DFT results

crystal	symmetry	case	method	mean atomic volume [Å3/atom]	experimental value
AcOCl	P4/nmm	-	r2SCAN+rVV10	21.2	volume = 21.31 Å³/atom (diffraction)
CaPd5Ge2	I4/mmm	-	DFT-r2SCAN	16.2	-
ZrNiSn	P63mc	-	DFT-r2SCAN	18.5	ZrNiSn (F-43m): volume = 19.04 Å³/atom (diffraction)
LiGeTaO5	P21/c	-	DFT-r2SCAN	12.6	volume = 12.50 Å³/atom (173 K, diffraction)
wurtzite-stannite Cu2HgGeS4	Pmn21	-	DFT-HSE06	20.2	Cu2HgGeS4 (I-42m): volume = 19.84 Å³/atom (diffraction)
NASICON-type AgZr2(PO4)3	-	-	r2SCAN+rVV10	14.3	-
Ca2NiIn8	P4/mmm	-	DFT-r2SCAN	23.5	-
Pt2Al	Pnma	-	DFT-r2SCAN	14.6	-
BaCuSi	P63/mmc	-	DFT-r2SCAN	25.1	-
Ti3Pd4Zn4	Immm	-	DFT-r2SCAN	14.8	-
PbIn16Ge7Te32	I-4	-	HSEsol	35.4	-
BiCu6Se6	Pnma	-	DFT-r2SCAN	20.0	volume = 20.06 Å³/atom (diffraction)
Sc2SbTe	P63/mmc	-	r2SCAN+rVV10	25.2	-
Ruddlesden–Popper Sr3Ti2O7	I4/mmm	nonmagnetic calculation	DFT-r2SCAN	12.9	Sr3Ti2O7 (I4/mmm): volume = 12.92 Å³/atom (diffraction)
LuNi4As	Cmmm	-	DFT-r2SCAN	13.4	-
MgNi2Bi4	Cmcm	-	r2SCAN+rVV10	23.9	-
ZrTe8Se7O32	P1	no spin	r2SCANh	16.1	-
La2Ni4CuGe3	P-4m2	-	DFT-r2SCAN	16.8	-
ZB InP	-	-	HSEsol	25.0	volume = 25.03 Å³/atom (diffraction)
Si2Te	I-42m	-	r2SCAN+rVV10	25.9	-
Mg2Ga2Se3S2	P-3m1	-	DFT-r2SCAN	22.5	-
Al72O71N24Se	Cm	-	DFT-r2SCAN	9.2	-
BaMg(SeO3)2	P21/c	-	r2SCAN+rVV10	15.9	-
La4RhAu3	Pmm2	-	DFT-r2SCAN	26.8	-